1. tetragonal MgAg₂SiS₄ (space group I-42m), at 1 GPa: r2SCAN (remark: without LO-TO splitting) highest phonon wavenumber at q = 0 (without LO–TO splitting) 512 cm-1
2. tetragonal Au₅Al (space group P4/mmm), in the Pt₅Al lattice: LAK electronic DOS in a window of about ±0.2 eV centered on the Fermi energy 0.249 states/eV per atom
3. rhombohedral CuSn₂ (space group R-3m), in the AuSn₂ lattice: LDA+SOC (remark: doubtful) Fermi-surface average of v_F 9.012 10⁵ m/s
4. tetragonal LaAuSb₂ (space group P4/nmm): HSE06 calculated band gap 0.00 eV [experiment: band gap 0 eV (a metal, no gap)]
5. orthorhombic TiTaMoAl (space group Pmmm): PET-MAD-S 1.6 (machine-learned potential) G_H 58.89 GPa, polycrystalline Young's modulus (Hill) 156.8 GPa, isotropic Poisson ratio (VRH) 0.331, longitudinal sound velocity v_l (polycrystalline) 5.087 km s⁻¹, transverse elastic wave velocity in the polycrystal 2.556 km s⁻¹, θ_D from elastic constants 337.3 K
6. tetragonal Cd₄SSe₂Te (space group I-42m): r2SCAN cell length a 6.177 Å, lattice parameter c 12.32 Å, ρ_calc 5.421 g/cc, mean nearest-neighbour distance 2.616 Å, mean nearest-neighbour (NN) distance of cadmium for a coordination number of 4 2.675 Å
7. cubic MnPd₂In (space group Fm-3m), at 2.5 GPa: rMS-RPBEl electronic DOS in a window of about ±0.2 eV centered on the Fermi energy 0.431 states/eV per atom, Fermi-surface average of v_F 8.016 10⁵ m/s, spin polarization near the Fermi level -17.87 %, largest atomic spin magnetic moment 4.123 μB [experiment: MnPd2In (cubic, Fm-3m) at ambient pressure: ordered moment 4.3 μB (for Mn, 4.2 K)]
8. tetragonal Ba₂Eu₂InGa₃Al₄ (space group I4mm): PET-OMat-S (machine-learned potential) C44 16.54 GPa, isotropic Poisson ratio (VRH) 0.233, longitudinal sound velocity v_l (polycrystalline) 3.397 km s⁻¹, transverse elastic wave velocity in the polycrystal 2.005 km s⁻¹, θ_D from elastic constants 219.1 K
9. kotulskite (PdTe), biaxial ε_∥ = -0.5%, (0001) plane: r2SCAN (remark: without LO-TO splitting) highest phonon wavenumber at q = 0 (without LO–TO splitting) 163 cm-1
10. orthorhombic Sr₂Zn₃ (space group Immm): BLYP electronic DOS in a window of about ±0.2 eV centered on the Fermi energy 0.590 states/eV per atom
11. orthorhombic NaTlSeTe (space group I2₁2₁2₁): rev-vdW-DF2 (remark: doubtful: it includes the strain energy of another functional's geometry) formation energy per atom -0.41 eV per atom
12. As2O2Se (space group I4/mmm): HSE06 (remark: doubtful) calculated smallest direct gap 1.265 eV
13. tetragonal FeCo₂Pd (space group P4mm): vdW-DF-cx electronic DOS in a window of about ±0.2 eV centered on the Fermi energy 0.822 states/eV per atom, Fermi-surface average of v_F 3.518 10⁵ m/s, spin polarization near the Fermi level -58.77 %, largest atomic spin magnetic moment 2.720 μB
14. Mn3Pt2 (space group P4/mmm): r2SCAN (remark: not the ground state) electronic DOS in a window of about ±0.2 eV centered on the Fermi energy 0.355 states/eV per atom, spin polarization near the Fermi level -33.16 %, largest atomic spin magnetic moment 4.184 μB
15. rhombohedral SrHfF₆ (space group R-3m): rev-vdW-DF2 relative energy vs. the Fm-3m polymorph -1.14 meV atom⁻¹
16. orthorhombic MgIn₂ (space group Cmmm): r2SCAN formation energy per atom -0.08 eV per atom
17. monoclinic ordered YSn₀.₅Ge₀.₅ (space group Pm): HSE06 electronic DOS in a window of about ±0.4 eV centered on the Fermi energy 0.415 states/eV per atom, mixing energy relative to YSn and YGe in the Cmcm structure 27.95 meV atom⁻¹
18. HfTiBS (space group P63mc): HSEsol+SOC electronic DOS in a window of about ±0.2 eV centered on the Fermi energy 0.352 states/eV per atom
19. Cd2Zn3S4Se (space group I-4m2): r2SCAN lowest optical-branch frequency at the BZ center (negative for an imaginary mode) 34.53 cm-1, ε_∞ (isotropic average) 5.735, isotropically averaged refractive index n(λ → ∞) 2.395
20. tetragonal SrCu₂GeP (space group I4mm): LDA electronic DOS in a window of about ±0.2 eV centered on the Fermi energy 0.241 states/eV per atom
21. Tl3TaTe4 (space group I-43m): WC cell volume per atom 34.0 Å3/atom
22. BeZnTe2 (space group Pmn21): WC calculated smallest direct gap 2.058 eV
23. tetragonal VZn₂Ga (space group P4/mmm): PET-OMat-S (machine-learned potential) formation energy per atom -0.13 eV per atom
24. In2YSi2 (space group I4/mmm): r2SCAN ρ_calc 5.498 g/cc, mean nearest-neighbour distance 2.718 Å, cell length a 4.151 Å, lattice parameter c 13.13 Å, average of the 8 shortest interatomic distances from the In site 2.958 Å
25. rhombohedral CaNi₄O₈ (space group R-3m), [0001] axis strained by -1.5%, remaining dimensions unchanged: PBEsol electronic DOS in a window of about ±0.4 eV centered on the Fermi energy 0.621 states/eV per atom, spin polarization near the Fermi level 33.91 %, largest atomic spin magnetic moment 1.205 μB, energy relative to the unstrained structure 1.014 meV atom⁻¹, uniaxial stress (+ tensile, − compressive) -1.811 GPa
26. tetragonal Ag₂AlSn (space group P4/mmm): HSE06 (remark: doubtful: it includes the strain energy of another functional's geometry) formation energy per atom 0.08 eV per atom
27. cubic MgSc₂Ag (space group Fm-3m): PET-OMat-S (machine-learned potential) lowest optical-branch frequency at the BZ center (negative for an imaginary mode) 92.33 cm-1
28. rhombohedral KB₂NbO₆ (space group R-3): G0W0+BSE lowest direct exciton binding energy 1.314 eV, lowest bright exciton energy 4.525 eV, RI at 589 nm (incl. excitons) 1.862
29. monoclinic In₂AlGaS₂Te₂ (space group Pm): PBEsol (remark: doubtful) effective mass of electrons 0.20 m₀
30. Mg2Cd3S4Se (space group Imm2), +0.75% biaxial strain in the (001) plane: HSE06 calculated band gap 2.66 eV
31. Ca3STe2 (space group I4/mmm): PBEsol ρ_calc 3.982 g/cc, mean nearest-neighbour distance 2.931 Å, cell length a 4.325 Å, lattice parameter c 18.17 Å, average of the 6 shortest interatomic distances from the Ca site 3.053 Å
32. orthorhombic TaWNi (space group Ima2): optB86b-vdW cell volume per atom 14.7 Å3/atom